- NbO-type MoN: r²SCAN atomic volume 11.4 A^3/atom; vs experiment: MoN (P63mc): volume = 10.01 Å³/atom (diffraction)
- tetragonal AgAlBe2Te4 in I-4, tetragonal: G0W0 with spin-orbit coupling calculated E_gap 2.55 eV
- monoclinic AgBiI4 in P2/c, monoclinic: r2SCAN+D4 elastic shear modulus 7 GPa, E 18 GPa
- ScH2Br in P21/c, neutral Sc vacancy: r²SCAN total magnetic moment difference (cell with one vacancy minus perfect cell) 1 Bohr magnetons